| Formula | Space group | Functional | Result | observed |
|---|---|---|---|---|
| ThSi2 | P6/mmm | r2SCAN | cohesive energy 5.72 eV/atom | - |
| TlHgCl3 (thallium mercury chloride) | Pnma, no. 62 | PBEsol | calculated direct band gap 2.53 eV | band gap = 2.74 eV (single crystal, 292 K, optical absorption edge) |